DFT results

crystal	symmetry	case	method	remark	result	observed
Mg2Y6BaO12	P-6	-	HSE06 hybrid DFT	-	calculated band gap 4.78 eV	-
WNbTa	Fmm2	-	r2SCAN meta-GGA	-	width of the hyperbolic range of photon energy 0.00 eV; chroma C* 2; lightness L* 78.6; redness a* 1; yellowness b* 2; least plasma energy over polarisations 7.25 eV	-
Pb3Au	Pm-3m	-	r2SCAN meta-GGA	-	energy of formation 0.05 eV/atom	Pb3Au (I-42m): formation enthalpy = -6.399 kJ/mol (298 K, drop solution calorimetry in liquid lead)
β-silver orthovanadate	-	-	r2SCAN meta-GGA	-	calculated least direct gap 1.12 eV	-
(112) AlFe4Si3 surface	P4/mmm	spin polarization neglected	r2SCAN meta-GGA	-	work function 4.86 eV	-
(11-1) Zn2Si2SbAs3 surface	C2	-	r2SCAN meta-GGA	-	surface energy 0.70 J/m2	-
CaIrIn4	Pmma	-	r2SCAN meta-GGA	-	net moment 0.00 μB/atom	-
ordered BeTe0.5Se0.5	I-42d	-	HSE06 hybrid DFT	-	calculated least direct gap 2.93 eV; density 4.77 g/cm³; energy above competing phases 27 meV/atom	-
Th3PtTe2	C2/m	-	Boltzmann equation in r²SCAN+rVV10	without scattering by electrons; metallic, and in good metals electrons carry most of the heat; the lattice part leaves out scattering by electrons, so may be too high	ratio of the best direction's lattice thermal conductivity to the worst's at 300 K by the Boltzmann equation in r2SCAN 1.38; lattice thermal conductivity in its worst direction at 300 K by the Boltzmann equation in r2SCAN 3.70 W/(m K); mean lattice thermal conductivity in r2SCAN with dispersion forces at 300 K 4.29 W/(m K)	-
(321) Zn4B6O13 surface	I-43m	-	r²SCAN+rVV10	may be polar	surface energy 1.68 J/m2	-
SnPdBa	Pnma	-	r2SCAN meta-GGA	-	spin polarisation of the current, negative for the minority spin 0.00 %; lowest plasma frequency of any direction 2.33 eV; highest plasma frequency of any direction 2.65 eV; resistivity times mean free path 42.2 10⁻¹⁶ Ω m²; resistivity times mean free path, along the best axis 38.2 10⁻¹⁶ Ω m²; resistivity times mean free path, along the worst axis 45.1 10⁻¹⁶ Ω m²	-
CdAl4As4Se	R3m	-	r²SCAN+rVV10	-	lattice thermal conductivity in its best direction at 300 K by the Boltzmann equation in r2SCAN 20.38 W/(m K)	-
Ti3P-type Nb3Si	P42/n	-	r²SCAN, for the best-conducting or the mean polarisation	above a zero of ε1 at 1.66 eV that is too damped to count	energy of the lowest plasmon for the best-conducting or the mean polarisation 20.55 eV	-
Co2(CO3)(OH)2	P21/c	-	r²SCAN+U	without scattering by spins	lattice thermal conductivity in its best direction at 300 K by the Boltzmann equation in r2SCAN+U 7.43 W/(m K); mean lattice thermal conductivity with one isotope of each element at 300 K by the Boltzmann equation in r2SCAN+U 4.42 W/(m K)	-
Sc2GaAs	Cmcm	-	r²SCAN, from the Fermi surface	-	mean plasma frequency 2.83 eV	-
zinc-blende CdS	F-43m	-	HSE06 hybrid DFT	-	highest vibration at Γ, without the longitudinal shift, in HSE06 227 cm⁻¹; strength of the strongest infrared line in HSE06 567 km/mol per formula unit; strength per volume of all the infrared lines in HSE06 11.13 km/mol per Å³; share of the strongest infrared line in the strength of all, in HSE06 100 %; frequency of the strongest infrared line in HSE06 227 cm⁻¹	CdS (F-43m): highest zone-centre phonon = 246 cm⁻¹ (film, 4.1 nm, 100 K, in situ resonant Raman)